{"formula": "tetragonal AgPS₄Zn", "sg": "No. 82", "case": "(100)-oriented surface, 11.3 Å thin film", "xc": "GAM", "theoretical lowest direct bandgap [eV]": 2.752, "expt.": "bulk AgPS4Zn (Pna21): band gap 2.76 eV (powder, optical gap)"}
{"formula": "monoclinic RhSnY₂", "sg": "No. 11", "case": "(010)-oriented surface, 7.7 Å thin film", "xc": "r2SCAN meta-GGA", "work function [eV]": 3.4}
{"formula": "LaTi2Rh2", "sg": "I4/mmm", "xc": "r2SCAN meta-GGA", "unit cell dimension a [Å]": 4.302, "c-axis length [Å]": 10.77}
{"formula": "trigonal CoSSe", "sg": "No. 156", "case": "freestanding sheet, 2-layer", "xc": "DFT-LDA", "remark": "doubtful", "work function [eV]": 5.4}
{"formula": "tetragonal As₂GaIn₂Sb", "sg": "No. 119", "case": "Hf_In, 1 of 10 replaced", "xc": "PET-OMat-S (machine-learned potential)", "energy of substitution [eV]": 0.3}
{"formula": "tetragonal AgCuHgS₄Si", "sg": "No. 82", "case": "Sb_S, 1 of 16 replaced", "xc": "r2SCAN meta-GGA", "remark": "doubtful", "net spin magnetisation per cell [μB]": 0.333, "maximum local spin moment [μB]": 0.066}
{"formula": "Ni2GeO4", "sg": "Fd-3m", "case": "Co substituting for Ge, 1 in 8", "xc": "DFT (PBEsol)", "energy of substitution [eV]": 2.7}
{"formula": "monoclinic lanthanum tantalate", "sg": "No. 14", "case": "Sn_Ta, doped with 25% tin", "xc": "HISS", "theoretical largest spacing between adjacent energy levels near the Fermi level [eV]": 3.207, "theoretical E_gap (HOMO-LUMO) [eV]": 2.941, "net spin magnetisation per cell [μB]": 1, "maximum local spin moment [μB]": 0.841}
{"formula": "rhombohedral Pd₂Te₃", "sg": "No. 167", "case": "(101̄1)-oriented surface, 8.6 Å thin film", "xc": "HISS", "work function [eV]": 5.2}
{"formula": "MgSiO3 post-perovskite", "sg": "Cmcm", "case": "Cr substituting for Si, 8.33% Cr", "xc": "DD-PBE0", "theoretical largest spacing between adjacent energy levels near the Fermi level [eV]": 4.063, "theoretical E_gap (HOMO-LUMO) [eV]": 4.063, "net spin magnetisation per cell [μB]": 2, "maximum local spin moment [μB]": 1.807, "expt.": "undoped MgSiO3 (enstatite, Pbca): band gap 8.8 eV (300 K, normal-incidence specular reflectance)"}
{"formula": "tetragonal Ca₄Ga₃Mg", "sg": "No. 123", "case": "Al_Ga (site 1 of 3), 1 of 12 replaced", "xc": "r2SCAN meta-GGA", "energy of substitution [eV]": 0.6}
{"formula": "ScHfP2", "sg": "R-3m", "case": "(10-10) surface, 10.6 Å film", "xc": "vdW-DF2", "density of states within about 0.2 eV of the Fermi energy [states/eV per atom]": 0.535}